Simulation summary

Crystal & Space group & System & Theory & Remark & Result & experimental value \\
\hline
GeH₃BCl₅PSn & P2₁/m & P = 1 GPa & HSE06+D3(BJ) & - & calculated VBM–CBM gap 3.0 eV & - \\
SrY₂Cl₈ & P4/mmm & - & vdW-DF-C09 & - & elastic modulus C33 65.96 GPa; elastic modulus C44 8.74 GPa; Poisson's ratio (Voigt–Reuss–Hill average) 0.321; speed of sound (longitudinal, polycrystalline) 4.569 km s⁻¹; vt (polycrystal) 2.347 km s⁻¹; θD from the mean sound velocity 264.6 K & - \\
Mg₄Be₃S₆Se & R3m & - & hybrid DFT (HSE06) & - & calculated min. direct gap 3.575 eV & - \\
Cu2In3Bi2 & C2/m & - & optB88-vdW & - & N(E) within ~0.2 eV of EF 0.373 states/eV per atom & - \\
LaTlSe2 & R-3m & - & DFT (r2SCAN) & - & compression modulus 38 GPa & - \\
RbNa₂Au₃BiP & R3m & - & DFT (PBEsol) & - & mean atomic volume 25 A^3/atom & - \\
MoClI3 & P63mc & on the lattice of HfClI3 & r²SCAN+D3(BJ) & - & largest atomic spin magnetic moment 1.595 μB & - \\
Ta₂Ru₄CoNi & P4/mmm & uniaxial strain ∥ [001]: -2% & DFT (r2SCAN) & doubtful & energy relative to the unstrained structure 2.833 meV per atom & - \\
C12H9NOS2 & P21/c & at 1 GPa & HSE06+D3(BJ) & - & mean atomic volume 10 A^3/atom & C12H9NOS2 (P21/c) at ambient pressure: volume 11.04 Å³/atom (100 K, diffraction) \\
FeGa₄Al & I4/mcm & uniaxial strain ∥ [110]: +3% & DFT (PBEsol) & - & mean atomic volume 15 A^3/atom & - \\
CsHgAlF6 & P312 & - & DFT-LDA & - & calculated VBM–CBM gap 3.1 eV & - \\
Mg₂ZnSe₂Te & Cmc2₁ & - & DFT (r2SCAN) & - & mean atomic volume 27 A^3/atom & - \\
HfTi₂VN₄ & Cm & - & DFT (PBEsol) & - & ΔHf -1.7 eV per atom & - \\
C₄H₁₁NO₂S & Pmn2₁ & under +3.38% shear between [100] and [001] & r²SCAN+D3(BJ) & - & hole effective mass (harmonic mean over directions) 1.481 m_e; energy relative to the unstrained structure 0.448 meV per atom; shear stress σs 0.508 GPa & - \\
KAu₂P & I4̄2d & - & DFT (PBEsol) & doubtful & low-frequency dielectric constant 22 & - \\
KInC₂O₆ & R3̄ & - & DFT (r2SCAN) & - & median energy of optical excitations 11.88 eV & - \\
VS2 & R3m & at 0.5 GPa & r²SCAN+D3(BJ) & - & cell parameter a 3.164 angstrom; c 17.79 angstrom; mass density 3.717 g/cm3; mean NN distance 2.348 angstrom; average S-site bond length (3 nearest neighbors) 2.349 angstrom & - \\
He & Im3̄m & - & GW (G0W0@PBEsol) & - & calculated min. direct gap 27.83 eV & - \\
Nb₃GaN & Cmcm & ε_biax = -1.6% in the (001) plane & MACE-MPA-0 (machine-learned potential) & - & energy relative to the unstrained structure 7.875 meV per atom; ⟨σ∥⟩ (tension positive) -5.726 GPa & - \\
Ti₅Cu₆Al & Immm & ε_biax = +1.6% in the (010) plane & DFT (r2SCAN) & - & longest Ti–X distance (X = first-shell neighbor) 3.157 angstrom; out-of-plane strain ε⊥ for the (010) orientation -2.149 % & - \\
Pt₂Te₃ & R3̄m & - & r²SCAN+D3(BJ) & - & N(E) within ~0.2 eV of EF 0.255 states/eV per atom & - \\
AuAlSiSe₄ & I4̄ & - & MACE-MPA-0 (machine-learned potential) & - & ΔHf -0.5 eV per atom & - \\
HgGeBi₂ & I4̄2d & uniaxial strain ∥ [110]: +1.6% & hybrid DFT (HSE06) & - & N(E) within ~0.2 eV of EF 0.091 states/eV per atom & - \\
As₆S₂Te₇ & C2/m & - & HSE06+D3(BJ) & - & calculated VBM–CBM gap 0.4 eV & - \\